Calculations on Sr2AgAl (space group Fm-3m) (on the lattice of Sr2AgZn) with PBEsol yield a DOS near E_F (about ±0.2 eV) of 0.766 states/eV per atom, an average Fermi velocity of 4.272 10⁵ m/s, a Drude ħω_p (rms average over x, y and z) of 4.103 eV and a ρ_0λ averaged over transport directions of 15.86 10⁻¹⁶ Ω m².
Calculations on Ca2MgO3 (space group P-3m1) with r2SCAN yield a hole effective mass (harmonic mean over directions) of 0.945 m0.
Calculations on WAs2 (space group P6422) with LDA yield a calculated band gap of 0.0 eV.
With PBEsol, we obtain for AgAuNi10 (space group C2/m) a mixing energy relative to AuNi5 and AgNi5 in the Cmmm structure of -2.350 meV atom⁻¹, a ν (Hill average) of 0.324, a polycrystalline P-wave velocity of 5.454 km s⁻¹, a speed of sound (shear waves, polycrystal) of 2.783 km s⁻¹ and a θ_D from elastic constants of 411.7 K.
With LDA, we obtain for HfSnSe2Te2 (space group C2/m) (remark: doubtful: it includes the strain energy of another functional's geometry) an E_form of -0.6 eV/atom.
Calculations on GaAl2PBi2 (space group Imm2) with PET-MAD-S 1.6 (machine-learned potential) yield a lowest optical-branch frequency at the BZ center (negative for an imaginary mode) of 46.74 cm⁻¹.
Calculations on Pb2Si (space group P3m1) with PBEsol yield a bulk modulus of 40 GPa.
With PBEsol, we obtain for Mg2As2O7 (space group C2/m) (at 15 GPa) (remark: without LO-TO splitting) a highest optical phonon frequency at Γ of 1053 cm⁻¹. In experiments on Mg2As2O7 (C2/m) at ambient pressure, the highest zone-centre phonon is 1006 cm⁻¹ (powder, highest infrared absorption maximum).
With HSE06+D3(BJ), we obtain for NbBSe (space group R-3m) a volume per atom of 14 Å3/atom.
Calculations on Al2GeO5 (space group Cmcm) with PBEsol yield a speed of sound (shear waves, polycrystal) of 4.877 km s⁻¹ and a θ_D from elastic constants of 752.4 K.
Calculations on SrTiO3 (space group R-3) with HSE06 yield a volume per atom of 13 Å3/atom. When SrTiO3 (Pm-3m) is measured, the volume is 11.91 Å³/atom (diffraction).
Calculations on Ni4SnSiO8 (space group F-43m) with r2SCAN yield a frequency of the highest optical mode at Γ in the computed cell of 769.0 cm⁻¹, a maximum spin magnetic moment on a single atom of 1.670 Bohr magnetons and a mixing energy relative to Ni2SiO4 and Ni2SnO4 in the Fd-3m structure of 21.73 meV atom⁻¹.
Calculations on Ba2AlNbO6 (space group Fm-3m) with PET-OMat-S+D3(BJ) (machine-learned potential) yield a volume per atom of 13 Å3/atom.
With MACE-MPA-0 (machine-learned potential), we obtain for Sc2TiZn3 (space group Cmmm) a bulk modulus of 72 GPa.
With r2SCAN, we obtain for Y2ScInN4 (space group Cmmm) (at 4 GPa) a unit-cell edge length a of 6.647 angstrom, a lattice parameter b of 9.451 angstrom, a lattice parameter c of 3.347 angstrom, a density of 6.218 g/cm³, a mean nearest-neighbor separation of 2.317 angstrom and a shortest bond length from Y to its first coordination sphere of 2.361 angstrom.
With PBEsol, we obtain for Mn2CdHgS3Se (space group Pm) (remark: not the ground state) a m_e* of 0.07 m0.